Compound & Symmetry & System & Theory & Computed bandgap energy [eV] & measured \\
\hline
intermetallic Cu$_{3}$Ni$_{3}$Sn$_{2}$ & No. 6 & ε$_{biax}$ = +1.2% in the (010) plane & PBEsol+DMFT & 0.0 & - \\
intermetallic UCoGa$_{5}$ & No. 123 & - & hybrid DFT (HSE06) & 0.0 & band gap = 0 eV (a metal, no gap) \\
ZrTa7C4 & Pm & - & vdW-DF2 & 0.0 & - \\
Sr2TaNO3 & Immm & +3% biaxial strain in the (001) plane, other dimensions held & RS-DDH & 1.9 & - \\
CB4Cl6O & R3m & at 1 GPa & HSE06+D3 & 5.3 & - \\
hexagonal zinc telluride & No. 186 & ε$_{biax}$ = -1.6% in the (10$\bar{1}$0) plane & DFT-PBEsol & 1.3 & ZnTe (P63mc): band gap = 2.3 eV (nanostructure, micro-photoluminescence of single nanowires at room temperature) \\
intermetallic RhPt$_{3}$Pd$_{2}$ & No. 123 & - & r2SCAN-L & 0.0 & - \\
MoIr3 & Cmcm & - & HISS & 0.0 & - \\
Sr$_{2}$ScNbO$_{6}$ (strontium scandium niobium oxide) & No. 87 & - & AM05 & 3.0 & - \\
intermetallic TiPt$_{2}$Al$_{5}$ & No. 139 & - & r2SCAN+SOC & 0.0 & - \\
Ga$_{2}$In$_{2}$B$_{2}$AsSb$_{5}$ & No. 25 & - & WC & 0.0 & - \\
MgHg$_{2}$S$_{3}$ (magnesium mercury sulfide) & No. 8 & ordered variant in Cm & DD-PBE0 & 1.1 & - \\
Ti$_{5}$Se$_{4}$ (titanium selenide) & No. 87 & pressure: 7.5 GPa & DFT (r2SCAN) & 0.0 & - \\
RbMoTeO$_{6}$ & No. 149 & - & DFT-PBEsol & 0.0 & - \\
Hf$_{2}$TaSnS$_{8}$ (hafnium tantalum tin sulfide) & No. 156 & - & rSCAN & 0.0 & - \\
ScVTa$_{2}$O$_{8}$ (scandium vanadium tantalum oxide) & No. 3 & biaxially strained by +3% in the (001) plane, cell otherwise fixed & SCAN+rVV10 & 1.0 & - \\
Rb$_{3}$NbO$_{8}$ (rubidium niobium oxide) & No. 121 & - & DFT (r2SCAN) & 3.3 & - \\
intermetallic Fe$_{6}$Cu$_{3}$PdNi$_{2}$ & No. 123 & ε$_{biax}$ = -0.75% in the (001) plane & hybrid DFT (HSE06) & 0.0 & - \\
Ir8Ni & I4/mmm & +1.5% uniaxial strain along [100], other dimensions held & hybrid DFT (HSE06) & 0.0 & - \\
RbPtO$_{6}$I & No. 162 & - & DFT (LDA) & 0.0 & - \\
BaTiV2O8 & P-3m1 & - & hybrid DFT (HSE06) & 3.7 & - \\
NbAu6Ag & C2/m & -3.6% uniaxial strain along [001] & WC & 0.0 & - \\
Ga2Al5P4As3 & R3m & - & hybrid DFT (HSE06) & 1.9 & - \\
lutetium scandate & No. 160 & lattice fixed to that of GaScO$_{3}$ & B3LYP & 5.1 & - \\